First-principles data

We ran DFT-PBEsol on L11 CuNi (space group R-3m) (at 4 GPa) and found that its change in volume is -1.947 %.
We ran DFT-PBEsol on scandium indium gallium oxide (Sc2InGaO6) (space group R3) (+1.5% biaxial strain in the (0001) plane, other dimensions held) and found that its energy relative to the unstrained cell is 6.789 meV/atom and its mean in-plane stress, positive in tension is 6.600 GPa.
We ran DFT-PBEsol on B2 AlSc (space group Pm-3m) and found that its volume is 19 Å³ per atom.
When MgCdSiGeO6 (space group R3) (+2.25% biaxial strain in the (0001) plane, other dimensions held) is calculated with DFT-PBE, the energy relative to the unstrained cell is 14.31 meV/atom and the mean in-plane stress, positive in tension is 9.766 GPa.
When cubic PbHfO3 (space group Pm-3m) (at 4 GPa) is calculated with DFT-PBE, the mean electron effective mass is 0.27 electron masses.
We ran GLLB-SC on cadmium lead oxide (CdPbO2) (space group P4mm) (at 4.5 GPa) and found that its hole mass (harmonic mean over directions) is 0.514 m_e.
When mercury zinc telluride (Hg2ZnTe3) (space group C2) (+2% biaxial strain in the (001) plane) is calculated with DFT-PBE (remark: doubtful), the hole mass (harmonic mean over directions) is 0.535 m_e.
We ran PBE+D3 on InGa3Se4 (space group P3m1) (on the lattice of InGa3S4) and found that its theoretical band gap is 0.9 eV.
When tungsten molybdenum silicide (W2MoSi6) (space group C222) (+3% uniaxial strain along [100]) is calculated with DFT-HSE06, the theoretical band gap is 0.3 eV.
When RbLaAu4O8 (space group I-4) is calculated with MACE-MPA-0 (machine-learned potential), the volume is 15 Å³ per atom.
We ran DFT-PBEsol on lead germanide (PbGe) (space group F-43m) (-1.6% uniaxial strain along [111]) and found that its lattice constant a is 6.290 Å, its density is 7.470 g/cm³, its mean distance to the nearest neighbour is 2.712 Å, its shortest distance from Ge to its first shell of neighbours is 2.712 Å, its longest distance from Ge to its first shell of neighbours is 2.728 Å and its mean transverse strain is 0.351 %.
We ran DFT-PBEsol on magnesium cobalt oxide (MgCoO2) (space group R-3m) (at 4 GPa) and found that its volume is 9 Å³ per atom.
We ran vdW-DF-C09 on MnNiP2S6 (space group C2) (+2.4% biaxial strain in the (001) plane, other dimensions held) and found that its theoretical band gap is 0.3 eV.
When lead fluoride (PbF2) (space group Fm-3m) (+2.4% biaxial strain in the (001) plane) is calculated with WC+SOC, the mean electron effective mass is 0.78 electron masses.
We ran DFT-PBE on iron cobalt lead silicide (Fe2Co4PbSi) (space group R-3m) (+1% biaxial strain in the (0001) plane, other dimensions held) and found that its net magnetic moment is 1.2 μB per atom.
We ran DFT-PBEsol on tungsten molybdenum carbide (WMo3C4) (space group Imm2) and found that its density of states within about 0.2 eV of the Fermi level is 0.194 states/eV per atom.
When cubic HfO3Sr (space group Pm-3m) is calculated with DFT (LDA), the volume is 13 Å³ per atom.
When Ni2AuAg intermetallic (space group C2/m) (spins ferromagnetic) is calculated with DFT-PBE, the net magnetic moment is 0.2 μB per atom.
When AlAs6In6P (space group Cm) (+1% biaxial strain in the (010) plane) is calculated with DFT-r2SCAN, the lattice constant a is 14.24 Å, the lattice constant b is 4.221 Å, the lattice constant c is 12.89 Å, the density is 5.154 g/cm³, the mean distance to the nearest neighbour is 2.586 Å and the shortest distance from As to its first shell of neighbours is 2.485 Å.
Experimentally, unstrained LaRu3Si2 (phase not stated) has a band gap of 0 eV (a metal, no gap). We ran DFT-PBE on lanthanum ruthenium silicide (LaRu3Si2) (space group P6/mmm) (+4.5% biaxial strain in the (0001) plane, other dimensions held) and found that its theoretical band gap is 0.0 eV.
Measurements on HgTe (zinc blende, F-43m) find a highest zone-centre phonon of 116 cm⁻¹ (film, 1.5 K, resonant Raman scattering). When cinnabar-type HgTe (+1.5% biaxial strain in the (0001) plane) is calculated with PBE+D3 (remark: without LO-TO splitting), the highest zone-center phonon frequency is 173 cm⁻¹.
We ran PBE+D3(BJ) on tungsten molybdenum sulfide (WMo3S8) (space group Imm2) and found that its theoretical band gap is 0.8 eV.
When copper indium aluminum oxide (Cu2InAlO4) (space group P2/m) is calculated with DFT-PBE, the hole mass (harmonic mean over directions) is 1.160 m_e.
When Cd2Zn3S4Se (space group R3m) (at 0.5 GPa) is calculated with WC, the mean electron effective mass is 0.14 electron masses.